Computed values

La2Ag3Cu (Cm)
functional: r2SCAN
computed band gap: 0.00 eV

TiAl3-type VPd3, +2% (001) biaxial strain, out-of-plane dimension fixed
functional: PBEsol+DMFT
computed band gap: 0.00 eV

chalcopyrite MgSiN2 (I-42d), P = 20 GPa
functional: GW (G0W0@HSE06)
computed band gap: 5.48 eV
experiment: MgSiN2 (wurtzite-type superstructure, orthorhombic, Pna21) at ambient pressure: band gap 5.6 eV (powder, X-ray absorption and emission spectroscopy)

LaTaN2O (Ima2)
functional: DD-r2SCANH
computed band gap: 1.85 eV
experiment: LaTaN2O (perovskite): optical gap 2.0 eV (powder, 298 K, diffuse reflectance onset)

CdO (R3m), +1% uniaxial strain parallel to [0001]
functional: B3LYP+SOC
computed band gap: 1.34 eV
experiment: unstrained CdO (Fm-3m): optical gap 2.3 eV (direct)

MgBePb2P4 (I-4)
functional: HSE06
computed band gap: 0.87 eV

MgCd5Te6 (P3m1)
functional: GLLB-SC
computed band gap: 1.65 eV

Ag2ZnSiS2Se2 (C2)
functional: HSE06
computed band gap: 1.84 eV